Computed values

DFT (PBE) predicts that AsClCoMn (P3m1) (pressure: 4 GPa) has a magnetic moment per atom of 0.6 μB per atom.

DFT (PBEsol) predicts that AsB₂Sb (P4̄m2) has an elastic Debye temperature θD of 549.1 K.

DFT (PBE) gives GaAl5N4As2 (P3m1) (+3% biaxial strain in the (0001) plane) a calculated bandgap of 0.0 eV.

PET-MAD-S 1.6 (machine-learned potential) predicts that In2PAs (I-42d) (+1.5% uniaxial strain along [001]) has a volume per atom of 27 Å^3/atom.

DFT (PBE) gives ordered InAs₀.₅Sb₀.₅ (P4mm) (P4mm before relaxation) a volume per atom of 27 Å^3/atom.

revTPSS predicts that NiAs-type molybdenum mononitride ((0001) in-plane biaxial strain of +2%) has a density of states within about 0.2 eV of the Fermi energy of 0.472 states/eV per atom and a mean magnitude of the group velocity on the Fermi surface of 6.889 10⁵ m/s.

optB88-vdW gives a sheet of indium monotelluride (InTe) a calculated bandgap of 1.4 eV.

DFT (LDA) predicts that AlLaPb (I4₁md) has a density of states within about 0.2 eV of the Fermi energy of 0.415 states/eV per atom.

DFT (PBEsol) predicts that SiTi (I4̄m2) has a volume per atom of 16 Å^3/atom.

DFT (PBEsol) gives GeScSiV (Pmc2₁) ((100) in-plane biaxial strain of -1.6%) a density of states within about 0.2 eV of the Fermi energy of 0.374 states/eV per atom, a strain energy of 5.442 meV atom⁻¹ and a half-trace of the in-plane stress tensor (compression negative) of -3.567 GPa.

DFT (PBE) gives L12-ordered CoPd₃ (lattice parameters set to Pd₃Ir values) a calculated bandgap of 0.0 eV.

DFT (PBEsol) gives hexagonal tungsten carbide (P6̄m2) ((0001) in-plane biaxial strain of -3%) a lowest zone-centre optic mode frequency (negative when imaginary) of 615.1 cm-1.

Measurements on unstrained CsPbBr3 (Pnma) find a hole mass of 0.26 m_e (angle-resolved photoelectron spectroscopy). DFT (r2SCAN) gives α-cesium lead tribromide (uniaxial [111] strain of -1.6%) a harmonic average of the effective mass of holes over crystal directions of 0.176 m0, a strain energy of 0.476 meV atom⁻¹ and a uniaxial normal stress (compression negative) of -0.214 GPa.

PET-OMat-S (machine-learned potential) gives Co3Ag (P-6m2) a Hill-averaged shear modulus GH of 55.82 GPa, an aggregate Young's modulus Y (VRH) of 149.1 GPa, an elastic modulus C11 of 252.6 GPa, an elastic modulus C12 of 133.8 GPa, an elastic modulus C13 of 87.01 GPa and an elastic modulus C33 of 244.2 GPa.

HSE03 predicts that sodium phosphide (Na₃P) (Fm3̄m) (lattice parameters set to Na₃As values) has a calculated lowest direct bandgap of 0.861 eV.

Experimentally, Co (Fm-3m) has a volume of 11.17 Å³/atom (diffraction). DFT (PBE) predicts that β-cobalt has a volume per atom of 11 Å^3/atom.

r2SCAN+rVV10+SOC predicts that Ga₂InN₆Sc₃ (P3m1) has a volume per atom of 11 Å^3/atom.

Measurements on Nb2O5 (phase not stated) at ambient pressure find a density of 4.55 g/cm³. DFT (PBE) predicts that niobia (Nb₂O₅) (I4/mmm) (pressure: 1.5 GPa) has a unit cell dimension a of 5.257 Å, a lattice constant c of 9.577 Å, a density ρ of 3.336 g/cm^3, a mean nearest-neighbour distance of 1.910 Å and an avg. NN distance at the Nb site (5 neighbors) of 1.919 Å.

SevenNet-0 (machine-learned potential) predicts that AlGa₃InP₅ (Imm2) has a Hill-averaged shear modulus GH of 29.30 GPa, an aggregate Young's modulus Y (VRH) of 77.45 GPa, a VRH Poisson's ratio of 0.322, a Vickers hardness predicted by an empirical model of 4.425 GPa, a polycrystalline P-wave velocity of 5.382 km s⁻¹ and a transverse sound velocity vt of the polycrystalline aggregate of 2.760 km s⁻¹.

MACE-MPA-0 (machine-learned potential) gives yttrium scandate (YScO₃) (P6₃/mmc) a volume per atom of 14 Å^3/atom.

MACE-MPA-0 (machine-learned potential) gives S₃SeTiW (P3m1) (remark: doubtful: it includes the strain energy of another functional's geometry) an E_f of -0.9 eV per atom.

DFT (PBEsol) predicts that GaVSe4 (Cmmm) has a density of states within about 0.2 eV of the Fermi energy of 0.564 states/eV per atom and a largest atomic spin magnetic moment of 0.346 Bohr magnetons.

Experiment gives SiC (3C, F-43m) a smallest direct gap of 6.0 eV (298 K). DFT (PBE) gives 2H-silicon carbide (B4-type starting model) a calculated lowest direct bandgap of 3.954 eV.

WC gives CdHgZn3S5 (R3m) (+1.6% biaxial strain in the (0001) plane) a calculated bandgap of 0.8 eV.

vdW-DF predicts that Ti2Ta2NbCo5 (P4/mmm) (-3% biaxial strain in the (110) plane) has a calculated bandgap of 0.0 eV.

DFT (PBE) gives Ba₃O₈Ti₃ (C2/m) (+2% uniaxial deformation along [100], cell otherwise fixed) a mean nearest-neighbour distance of 2.160 Å, a minimum first-shell coordination distance d_min of O of 1.901 Å and a first-shell O bond distance (max.) of 2.083 Å.

DFT (PBE) predicts that GeSi7 (Pmm2) has a harmonic average of the effective mass of holes over crystal directions of 0.208 m0.

DFT (r2SCAN) gives Ga₅TiV (Pmc2₁) a unit cell dimension a of 2.722 Å, a cell length b of 8.988 Å, a lattice constant c of 9.000 Å, a density ρ of 6.748 g/cm^3, a mean nearest-neighbour distance of 2.665 Å and a minimum first-shell coordination distance d_min of V of 2.639 Å.

DFT (PBEsol) gives BaCuFeO₅Y (P4mm) (+2.4% (001) biaxial strain, out-of-plane dimension fixed) a mean nearest-neighbour distance of 2.094 Å, a minimum first-shell coordination distance d_min of O of 1.835 Å and a first-shell O bond distance (max.) of 2.010 Å.

Measurements on unstrained WSe2 (2H, P63/mmc) find a smallest direct gap of 1.71 eV (77 K, A exciton transition energy, exciton binding not added). DFT (LDA) gives 2H-WSe2 (P63/mmc) (-3% biaxial strain in the (0001) plane, other dimensions held) a calculated lowest direct bandgap of 1.609 eV.

DFT (PBE) gives bismuth scandate (BiScO₃) (I4/mcm) (remark: without LO-TO splitting) a highest-frequency Γ mode without LO–TO splitting of 712 cm-1.

Measurements on unstrained Fe (bcc, Im-3m) find a saturation moment per atom of 2.2 μB. DFT (PBE) gives ferrite (iron) ((001) in-plane biaxial strain of -1%) a magnetic moment per atom of 2.2 μB per atom.